Task: estimate the RPBE+D3 result for a (0001)-oriented surface of phenacite-type Ge3N4 (thickness t = 7.7 Å).
Answer: valence band maximum below the vacuum level 5.80 eV

Task: estimate the DFT-PBEsol result for the (010) surface of Zn5S2Se2Te (space group Imm2) (6.0 Å film).
Answer: valence band maximum below the vacuum level 5.21 eV

Task: estimate the DFT-PBEsol result for the (11-20) surface of InAlAs2 (space group P3m1) (6.2 Å film).
Answer: valence band maximum below the vacuum level 5.32 eV

Task: estimate the DFT-PBE result for a (11-20)-oriented surface of MgZn3S2Te2 (space group P3m1) (thickness t = 6.3 Å).
Answer: valence band maximum below the vacuum level 5.51 eV

Task: estimate the BLYP result for a (100)-oriented surface of alpha-As2Te3 (thickness t = 7.0 Å).
Answer: valence band maximum below the vacuum level 4.44 eV

Task: estimate the LAK result for a sheet of ZrMo2O8.
Answer: valence band maximum below the vacuum level 9.20 eV

Task: estimate the HSE06@PBE result for a (11-20)-oriented surface of InGaAlP3 (space group P3m1) (thickness t = 8.0 Å).
Answer: valence band maximum below the vacuum level 5.91 eV

Task: estimate the LAK result for the (110) surface of AlSb (space group F-43m) (10.9 Å film).
Answer: valence band maximum below the vacuum level 5.01 eV
Measurements on it find an ionisation energy of 5.22 eV ((110) face).

Task: estimate the optB88-vdW result for the (010) surface of Ta2O5 (space group Cmmm) (6.6 Å film).
Answer: valence band maximum below the vacuum level 5.89 eV

Q: What does HSE06@PBE give for a (100)-oriented surface of ordered In0.5Al0.5P (space group P-4m2) (thickness t = 14.0 Å)?
A: The valence band maximum below the vacuum level is 5.73 eV.

Q: What does DFT-PBE give for a (11-20)-oriented surface of In3PAsSb (space group P3m1) (thickness t = 6.5 Å)?
A: The valence band maximum below the vacuum level is 4.78 eV.

Task: estimate the revPBE result for a (11-20)-oriented surface of ordered Ba0.5Ca0.5F2 (space group R-3m) (thickness t = 8.3 Å).
Answer: valence band maximum below the vacuum level 5.99 eV

Task: estimate the DFT-PBE result for a (11-20)-oriented surface of In2Ga2P3As (space group R3m) (thickness t = 6.1 Å).
Answer: valence band maximum below the vacuum level 5.21 eV

Task: estimate the DFT (r2SCAN) result for a (100)-oriented surface of Sr2TiSnO6 (space group I4/m) (thickness t = 8.4 Å).
Answer: valence band maximum below the vacuum level 6.45 eV

Q: What does HSE06@PBE give for a (11-20)-oriented surface of ordered ZnS0.5Se0.5 (space group R3m) (thickness t = 5.8 Å)?
A: The valence band maximum below the vacuum level is 6.55 eV.

Task: estimate the PBE+D3(BJ) result for a neutral vacancy on the germanium sublattice (VGe) (site 2 of 2) in a sheet of GeAsSe (supercell size: 24 atoms).
Answer: valence band maximum below the vacuum level 5.12 eV

Q: What does hybrid DFT (HSE06) give for a (100)-oriented surface of YTaO4 (space group I-4m2) (thickness t = 6.0 Å)?
A: The valence band maximum below the vacuum level is 6.62 eV.

Q: What does MS2 give for a (010)-oriented surface of AlGaPAs (space group Pmc21) (thickness t = 20.4 Å)?
A: The valence band maximum below the vacuum level is 5.42 eV.

Q: What does DFT (LDA) give for an ultrathin sheet of ordered SbCl1.5I1.5 (space group P31m) (thickness of 2 layers) (remark: doubtful)?
A: The valence band maximum below the vacuum level is 6.94 eV.

Task: estimate the r²SCAN+rVV10 result for a (11-20)-oriented surface of Al2NP (space group P3m1) (thickness t = 5.2 Å).
Answer: valence band maximum below the vacuum level 5.57 eV

Task: estimate the DFT-PBE result for a film with its surfaces parallel to the (11-20) planes of CdSiAs2 (~8 Å thick, indexed on the ordered crystal's axes, outermost As replaced by Bi).
Answer: valence band maximum below the vacuum level 4.39 eV

Task: estimate the PBE+D3(BJ) result for an ultrathin sheet of 2H-SnS2 (thickness of 2 layers).
Answer: valence band maximum below the vacuum level 6.72 eV
When SnS2 (P-3m1) is measured, the ionisation energy is 6.44 eV (single crystal, 300 K, slight surface contamination, possible band bending, XPS).

Task: estimate the r²SCAN+D4 result for a neutral vacancy on the tellurium sublattice (VTe) (3-fold site) in a sheet of Bi2Te3 (supercell size: 35 atoms).
Answer: valence band maximum below the vacuum level 5.08 eV

Q: What does HSE06@PBE give for a film with its surfaces parallel to the (100) planes of GaAl2As3 (roughly 10 Å in thickness, a {110} face of the cubic parent, outermost arsenic substituted with antimony)?
A: The valence band maximum below the vacuum level is 5.01 eV.

Task: estimate the DFT (r2SCAN) result for an ultrathin sheet of InCr2FeO4Cl4 (remark: not the ground state; doubtful).
Answer: valence band maximum below the vacuum level 6.35 eV

Task: estimate the DFT (r2SCAN) result for a (010)-oriented surface of TiSiN2O (space group Cc) (thickness t = 11.6 Å).
Answer: valence band maximum below the vacuum level 5.37 eV

Task: estimate the DFT (LDA) result for a (001)-oriented surface of columbite-type SnO2 (thickness t = 10.5 Å).
Answer: valence band maximum below the vacuum level 7.48 eV
In experiments on SnO2 (rutile, P42/mnm), the ionisation energy is 8.5 eV.

Task: estimate the HSEsol result for a sheet of CrOCl (space group Pmmn) (3 layers).
Answer: valence band maximum below the vacuum level 7.55 eV

Task: estimate the hybrid DFT (HSE06) result for a sheet of TiPt2S2Se4 (remark: doubtful).
Answer: valence band maximum below the vacuum level 6.06 eV

Task: estimate the DFT-PBEsol result for a (110)-oriented surface of ScInAl2N4 (space group Imma) (thickness t = 8.7 Å).
Answer: valence band maximum below the vacuum level 4.38 eV

Task: estimate the r²SCAN+rVV10 result for a sheet of 1T-HfSe2 (space group P-3m1) (2 layers).
Answer: valence band maximum below the vacuum level 5.89 eV

Q: What does DFT-PBE give for a (11-20)-oriented surface of CuPt-ordered In0.5Ga0.5Sb (space group R3m) (thickness t = 6.8 Å)?
A: The valence band maximum below the vacuum level is 4.61 eV.